DFT results

At the DFT (LDA) level, Ti₂Se in P6₃/mmc (-3.6% biaxial strain in the (0001) plane) shows a volume of 15.8 Å³ per atom. As measured, unstrained Ti2Se (Pnnm) has a volume of 16.46 Å³/atom (diffraction).

According to PET-OMat-S (machine-learned potential), InAl₃PSb₃ in Pmm2 has a volume of 28.9 Å³ per atom.